formula  space group  case  functional  remark  result  measured
La₂CrCu₃P₄  P-4m2, No. 115  at the lattice parameters of La₂CrIr₃P₄  LDA+SOC  -  magnetic moment 0.39 μB/atom  -
GaBAs₂  R3m, No. 160  -  MACE-MPA-0 (machine-learned potential)  -  formation energy 0.04 eV/atom  -
LaZnGa  Ima2, No. 46  -  HISS+SOC  -  calculated band gap 0.00 eV  -
CF₅NS₂  P-1, No. 2  +2% (100) biaxial strain  r2SCAN+D3(BJ)  doubtful  hole mass (harmonic mean over directions) 5.717 m_e  -
Mg₄HgS₅  R-3m, No. 166  -  DFT-r2SCAN  -  hole mass (harmonic mean over directions) 0.680 m_e  -
LaYO₃  P-6m2, No. 187  biaxially strained by +1.6% in the (0001) plane, cell otherwise fixed  RS-DDH  -  calculated smallest direct gap 4.436 eV  -
C4Cl4S3  P-1  at 3 GPa  GW (G0W0 from PBE)  -  calculated smallest direct gap 3.895 eV  -
BaPbTe₂  P4/mmm, No. 123  -  DFT-PBEsol  -  electron effective mass 0.14 m_e  -
Co₃N  P6₃22, No. 182  +1.6% (10-10) biaxial strain  DFT-PBEsol  -  lattice constant c 4.342 Å; density 8.441 g/cm³; mean distance to the nearest neighbour 1.850 Å; shortest distance from N to its first shell of neighbours 1.850 Å; longest distance from N to its first shell of neighbours 1.864 Å; strain normal to the (10-10) plane -1.440 %  unstrained Co3N (hexagonal close-packed): density 7.92 g/cm³
BiOF  R-3m, No. 166  -  DFT-HSE06  -  volume 15.6 Å³/atom  BiOF (P4/nmm): volume 14.66 Å³/atom (diffraction)
Fe₅Mn₆Ge  Immm, No. 71  -  PET-OMat-S (machine-learned potential)  -  lowest optical phonon at the zone centre (negative if imaginary) 111.2 cm⁻¹  -
Zr₅CdPb₃  P6₃/mcm, No. 193  -1% (0001) biaxial strain  DFT-r2SCAN  -  density of states within about 0.4 eV of the Fermi level 0.722 states/eV per atom; energy relative to the unstrained cell 3.675 meV/atom; mean in-plane stress, positive in tension -2.485 GPa  -
CaTaNO₂  P4/mmm, No. 123  -  DFT-r2SCAN  -  bulk modulus 218 GPa  -
WCu₅  Amm2, No. 38  -  DFT-r2SCAN  -  calculated band gap 0.00 eV  -
K₂SnH₅F  I4mm, No. 107  -  DFT-HSE06  -  onset of strong absorption (10 per μm) 5.545 eV; reflectance at 589 nm 6.849 %; refractive index at 589 nm 1.709; extinction coefficient at 589 nm 0.000; refractive index at 193 nm 2.267; extinction coefficient at 193 nm 0.504  -
PuGa  P4/mmm, No. 123  -  r2SCAN+SOC  not the ground state  density of states within about 0.2 eV of the Fermi level 1.395 states/eV per atom; largest spin moment on one atom 5.272 μB; largest orbital moment on one atom, in size 1.563 μB  -
α-BaZrP2O8  C2/m  -  DFT-HSE06  -  formation energy -3.06 eV/atom  -
GaB₃N₄  Imm2, No. 44  under an applied pressure of 8 GPa  rev-vdW-DF2  -  hole mass (harmonic mean over directions) 0.784 m_e  -
Ba₂AlGeP  P2₁/m, No. 11  -  PET-OMat-S (machine-learned potential)  without LO-TO splitting  highest zone-center phonon 432 cm-1  -
YVNi₄  F-43m, No. 216  -  PET-OMat-S (machine-learned potential)  not the ground state; without LO-TO splitting  highest zone-center phonon 319 cm-1  -
Mg₂SiS₄  P-3m1, No. 164  -  DFT-r2SCAN  -  electron effective mass 0.34 m_e  -
CS2  P42/mnm  at 0.5 GPa  rVV10  -  volume 24.4 Å³/atom  -
FePd4Ni4  I4/mmm  -  DFT-r2SCAN  -  lattice constant a 7.982 Å; lattice constant c 3.633 Å; density 10.28 g/cm³; mean distance to the nearest neighbour 2.549 Å; shortest distance from Ni to its first shell of neighbours 2.476 Å; longest distance from Ni to its first shell of neighbours 2.753 Å  -
Ag2PbSiO4  I-4  at 16 GPa  DFT-HSE06  -  lattice constant a 5.952 Å; lattice constant c 5.761 Å; density 8.380 g/cm³; mean distance to the nearest neighbour 1.885 Å; shortest distance from Pb to its first shell of neighbours 2.364 Å; longest distance from Pb to its first shell of neighbours 2.364 Å  -
Cd₅MgS₃Se₃  P3m1, No. 156  -  SevenNet-l3i5 (machine-learned potential)  -  shear modulus (Hill average) 15.43 GPa; Young's modulus (Hill average) 41.89 GPa; elastic constant C11 70.64 GPa; elastic constant C12 41.08 GPa; elastic constant C13 34.41 GPa; elastic constant C33 79.33 GPa  -
HfSnPtS6  P3m1  -  RPA@r2SCAN  -  formation energy -0.98 eV/atom  -
Sr₂UNiO₆  Fm-3m, No. 225  -  PBEsol+SOC  -  magnetic moment 0.20 μB/atom  -
C₁₄H₈N₂Se₃  Pca2₁, No. 29  under an applied pressure of 2 GPa  r2SCAN+D3(BJ)  doubtful  electron effective mass 2.48 m_e  -
Ag₄Hg₅Al  P4/mmm, No. 123  -  DFT-r2SCAN  -  density 12.24 g/cm³; mean distance to the nearest neighbour 2.986 Å; lattice constant a 3.143 Å; lattice constant c 20.07 Å; mean distance from the Hg site to its 12 nearest neighbours 3.044 Å  -
TaPtSe4  P2/m  -  HSE06+D3(BJ)  -  calculated band gap 0.00 eV  -
SrCu₂Ga₂  P4/nmm, No. 129  -  MACE-MPA-0 (machine-learned potential)  without LO-TO splitting  highest zone-center phonon 175 cm-1  -
In₆PBi₂Sb₃  Cm, No. 8  +3% strain along [001], no Poisson relaxation  DFT-r2SCAN  -  density of states within about 0.4 eV of the Fermi level 0.081 states/eV per atom; energy relative to the unstrained cell 6.766 meV/atom; uniaxial stress, positive in tension 2.057 GPa  -